## CaMnPH in P63mc
PBEsol results
remark: not the ground state
density of states within about 0.2 eV of the Fermi level: 0.502 states/eV per atom
spin polarisation near the Fermi level: 5.60 %
largest spin moment on one atom: 3.136 μB

## beryllium silver lead sulfide BeAg2PbS4 in I-42m, tetragonal
LDA results
density of states within about 0.2 eV of the Fermi level: 0.327 states/eV per atom

## tantalum carbide Ta2C in I4/mcm, tetragonal, lattice fixed to that of Mn2C
rev-vdW-DF2 results
density of states within about 0.2 eV of the Fermi level: 0.253 states/eV per atom

## gold tantalum telluride Au3TaTe4 in P-42m, tetragonal, under biaxial strain of +2% in the (001) plane
r2SCAN-L results
density of states within about 0.2 eV of the Fermi level: 0.087 states/eV per atom

## lithium germanide Li8Ge in I4/mmm, tetragonal
WC results
density of states within about 0.2 eV of the Fermi level: 0.325 states/eV per atom

## Ti-Co-Ga compound Ti3Co2Ga3 in P-62m, hexagonal
WC results
density of states within about 0.2 eV of the Fermi level: 0.542 states/eV per atom

## antiperovskite Co4N, at 4 GPa
PBEsol results
density of states within about 0.2 eV of the Fermi level: 1.338 states/eV per atom
spin polarisation near the Fermi level: -77.73 %
largest spin moment on one atom: 1.890 μB
measured: Co4N (Pm-3m): ordered moment = 1.75 μB (film, for Co, 17 K, polarised neutron reflectivity at 0.5 T)

## TaMoSSe3 in P3m1, trigonal
optB88-vdW results
density of states within about 0.2 eV of the Fermi level: 0.491 states/eV per atom

## Hf-Al-Ga compound HfAlGa2 in P4/mmm, tetragonal
HSEsol results
density of states within about 0.2 eV of the Fermi level: 0.371 states/eV per atom
mean Fermi velocity: 8.941 10⁵ m/s

## ordered K0.5Na0.5NbSe3 in Pmm2, orthorhombic
PBEsol results
density of states within about 0.2 eV of the Fermi level: 0.123 states/eV per atom

## Al3W3Mo2 in Cmm2
HSE06 results
density of states within about 0.2 eV of the Fermi level: 0.344 states/eV per atom

## Rh2CuAl in P2/m, on the lattice of Ni2CuAl
PBEsol results
density of states within about 0.2 eV of the Fermi level: 0.488 states/eV per atom

## Ti-Co compound Ti5Co in P4/mmm, tetragonal
BLYP results
density of states within about 0.2 eV of the Fermi level: 1.236 states/eV per atom

## YCo3Ni2 in P6/mmm, spins parallel
r²SCAN results
density of states within about 0.2 eV of the Fermi level: 0.887 states/eV per atom
spin polarisation near the Fermi level: -66.71 %
largest spin moment on one atom: 1.867 μB

## A15 Cr3Si, biaxially strained by +3% in the (001) plane, cell otherwise fixed
r2SCAN-L results
density of states within about 0.2 eV of the Fermi level: 0.749 states/eV per atom
energy relative to the unstrained cell: 37.41 meV/atom
mean in-plane stress, positive in tension: 16.55 GPa

## RuMo3 in P21/m
PBEsol results
density of states within about 0.2 eV of the Fermi level: 0.936 states/eV per atom